Compound  Symmetry  System  Theory  Remark  Result  experiment
Ga4S4TeSe  Imm2  -  r²SCAN  -  maximum zone-centre vibrational frequency of the computational cell 389.6 cm^-1; E_mix (ref. Ga2S2Te and Ga2S2Se, both I41md) 1.551 meV atom⁻¹  -
KCsLi2S2  P4mm  -  PBEsol  -  computed minimum direct energy gap 2.741 eV  -
YNiB2  Amm2  -  HSEsol  -  computed band gap 0.00 eV  -
Li3Tl  Fm-3m  at p = 4.5 GPa  r²SCAN  without LO-TO splitting  ω_max(Γ) 402 cm^-1  -
CaCrO4  I41/amd  -  B3LYP  -  computed minimum direct energy gap 3.895 eV  -
NBrCl  P-1  -  DD-RSH-CAM  -  computed band gap 4.39 eV  -
RuCu  I41/amd  -  r2SCAN+SOC  -  cell volume per atom 12.6 A^3/atom  -
Li2TlPO4  I-42m  -0.5% uniaxial strain along [100]  r²SCAN  -  wavenumber of the lowest-lying optical phonon at the Brillouin zone centre (negative if imaginary) 51.45 cm^-1  -
cubic V3Si  -  uniaxial strain ∥ [111]: -0.8%  AM05  -  cell volume per atom 12.5 A^3/atom  unstrained V3Si (Pm-3n): volume = 13.03 Å³/atom (diffraction)
AlInGa4P4Sb2  C2  -  PET-OMat-S (machine-learned potential)  -  bulk modulus B0 60 GPa  -
BaSrS2O8  R-3  at p = 15 GPa  PBEsol0+SOC  without LO-TO splitting  ω_max(Γ) 1239 cm^-1  -
Bi2Sb4O8Te  P-1  -  PBEsol  -  CBM effective mass 0.61 m0  -
ordered SnTe0.75Se0.25  C2  -  LAK  doubtful: it includes the strain energy of another functional's geometry  formation energy from the elements 0.01 eV/atom  -
Cu3Au-type NiPt3  -  -  r²SCAN  -  formation energy from the elements -0.09 eV/atom  -
delafossite CuFeO2  R-3m  -  BEEF-vdW  -  magnetic moment 1.21 μB per atom  saturation moment per atom = 1.25 μB (delafossite, rhombohedral, powder, in a saturating field, 8 K, pulsed-field magnetization)
Sn3Pt2S8Se2  P3m1  -  DD-r2SCANH  -  computed minimum direct energy gap 2.152 eV  -
Sr2Rh2GeSi  P4mm  -  optB86b-vdW  doubtful: it relaxed to a cell whose proportions differ from the given one's by over 8%  formation energy from the elements -0.73 eV/atom  -
NiO  R-3m  -3% uniaxial strain along [1-100], other dimensions held  PET-OMat-S (machine-learned potential)  -  maximum zone-centre vibrational frequency of the computational cell 543.8 cm^-1; strain energy Es 8.231 meV atom⁻¹; σ_uniaxial (tensile > 0) -9.570 GPa  -
TiNiIn5  P4/mmm  -  r²SCAN  -  density of electronic states g(E) within roughly 0.2 eV on either side of the Fermi level 0.559 states/eV per atom  -
HgSc2Se4  P-42m  -  HSE06  -  cell volume per atom 30.0 A^3/atom  -
Ga3As2Sb  Cmc21  -  r²SCAN  -  formation energy from the elements -0.35 eV/atom  -
D019 WCo3  P63/mmc  (0001) in-plane biaxial strain of -3%  r²SCAN  -  cell length a 4.901 Å; lattice parameter c 4.183 Å; density ρ 13.77 g/cc; nearest-neighbor distance averaged over all atoms 2.408 Å; shortest bond length from W to its first coordination sphere 2.451 Å; maximum first-shell W–neighbour separation r_max 2.544 Å  unstrained WCo3 (hP8, P63/mmc): a = 5.13 Å
ICl  P21/c  -  DD-PBE0  -  computed minimum direct energy gap 2.676 eV  -
RbZnP  P-6m2  -  PET-OMat-S (machine-learned potential)  -  Voigt–Reuss–Hill shear modulus 21.90 GPa; Young's modulus E in the Hill approximation 54.27 GPa; C11 100.4 GPa; C12 30.27 GPa; C13 7.50 GPa; C33 48.83 GPa  -
Mg4ZnCd3Ga4  P-43m  -  PBEsol  -  cell volume per atom 21.1 A^3/atom  -
In4GaAsSb4  R3m  at p = 3 GPa  r²SCAN  -  volume change -5.439 %  -
CdGa4Bi4Se  R3m  in the CdGa4Sb4Se lattice  r²SCAN  without LO-TO splitting  ω_max(Γ) 250 cm^-1  -
CO2  C2  -  PBEsol  -  cell volume per atom 9.2 A^3/atom  CO2 (Pa-3): volume = 14.82 Å³/atom (150 K, diffraction)
Ca2CdIn  P4/mmm  -  r2SCAN-L  -  computed band gap 0.00 eV  -
TaAlCu4  F-43m  -  PBEsol  -  cell volume per atom 12.9 A^3/atom  -
SrTiIrGa  F-43m  -  r²SCAN  -  CBM effective mass 0.94 m0  -
CsLuO2  P63/mmc  -  r²SCAN  -  CBM effective mass 0.45 m0  -